- Al2 Br1 I1 S2 (P1): PBE0 theoretical electronic band gap 3.53 eV
- Ba1 Mg1 Se4 Sn1 (P4/nbm): HLE16 theoretical electronic band gap 2.33 eV
- Ge5 Si1 Sn2 (P3m1), +3% uniaxial deformation along [0001]: HISS theoretical electronic band gap 0.00 eV
- spinel cadmium aluminum oxide: PBEsol+D4 theoretical electronic band gap 2.81 eV
- Cd1 Mg1 Se2 (P-4m2): rVV10+SOC theoretical electronic band gap 0.97 eV
- 4H-stannic sulfide: PBEsol+D3 theoretical electronic band gap 1.10 eV; vs experimental value: band gap 2.22 eV (4-layer polytype, optical absorption)
- Au2 Cr1 In1 O4 (C2/m): TM (remark: not the ground state) theoretical electronic band gap 0.23 eV
- Pb4 S1 Se2 Te1 (P4/mmm): HSE theoretical electronic band gap 0.57 eV
- As1 Ga4 N3 (P3m1), -1.5% isotropic strain within the (10-10) plane: HSE theoretical electronic band gap 0.00 eV
- Hg1 S1 Se4 Zn4 (R3m), +1% isotropic strain within the (10-10) plane: CAM-B3LYP theoretical electronic band gap 3.53 eV
- anatase-type zirconium(IV) oxide, (110) biaxial strain, ε∥ = +2.4%, ε⊥ = 0: HSE theoretical electronic band gap 5.44 eV; vs experimental value: unstrained ZrO2 (P21/c): band gap 5.5 eV
- Al3 Pt1 Ru2 (Cmmm): PBEsol+DMFT theoretical electronic band gap 0.00 eV
- As1 Br6 Li2 Tl1 (R-3): GW (G0W0@HSE06) theoretical electronic band gap 4.00 eV
- SnSi4Ge2C3 (Cm): HISS (remark: doubtful) theoretical electronic band gap 0.26 eV
- Cd1 O1 Sc2 (R3m): HSE theoretical electronic band gap 0.00 eV
- Ge2 Pd1 Pt1 Ti2 (P-4m2): r2SCAN0 theoretical electronic band gap 1.90 eV